Simulation summary

When the (111) face of Cs₂BiF₆ (Fm-3m) (slab thickness = 5.4 Å) is calculated with HSE06, the computed energy gap is 0.00 eV.

When cobalt arsenide sulfide (Pmn2₁) is calculated with SevenNet-l3i5 (machine-learned potential), the volume is 14.9 Å³ per atom. Experimentally, CoAsS (Pca21) has a volume of 14.51 Å³/atom (diffraction).

When a neutral platinum-on-tantalum antisite defect (Pt_Ta) in Ta₂RuPt (I4/mmm) (supercell of 32 atoms) is calculated with PBEsol, the density of states N(E) averaged over approximately EF ± 0.4 eV is 0.690 states/eV per atom.

When an oxygen-for-chlorine substitution (O_Cl) in Rb₂NbCl₆ (Fm-3m) (1 of 24 replaced) is calculated with r2SCAN+D3(BJ)-ATM, the ΔE_sub is -1.71 eV.

We ran r2SCAN on a neutral aluminum self-interstitial (Alᵢ) in CoAl₂ (P4/mmm) (supercell of 24 atoms) and found that its maximum host-atom displacement is 0.413 Å.

When Ba₃MnN₃ (P6₃/m) is calculated with BLYP (remark: doubtful: it includes the strain energy of another functional's geometry), the formation energy per atom is -0.99 eV/atom.

We ran PBEsol on a neutral missing fluorine atom (v_F) (4-fold site) in Rb₂KMnF₆ (I4/m) (supercell of 30 atoms) and found that its total spin magnetic moment of the cell is 13 Bohr magnetons and its largest atomic spin magnetic moment is 3.961 Bohr magnetons.

We ran r2SCAN+SOC on the (101) face of Nb₅In (P4/mmm) (slab thickness = 9.6 Å) and found that its density of states N(E) averaged over approximately EF ± 0.2 eV is 0.758 states/eV per atom.

When the (110) face of Y₂ZnAl (Fm-3m) (slab thickness = 10.0 Å) is calculated with vdW-DF-C09, the work function is 3.05 eV.

When the (010) face of η-AuSn₄ (Ccce) (slab thickness = 17.6 Å) is calculated with r2SCAN, the work function is 4.12 eV.

We ran r2SCAN+D3(BJ) on zirconium(IV) selenide (R-3m) and found that its formation energy per atom is -1.57 eV/atom.

We ran r2SCAN on an indium-for-nickel substitution (In_Ni) in BaNi₂As₂O₈ (R-3) (1 of 8 replaced) and found that its ΔE_sub is 0.86 eV.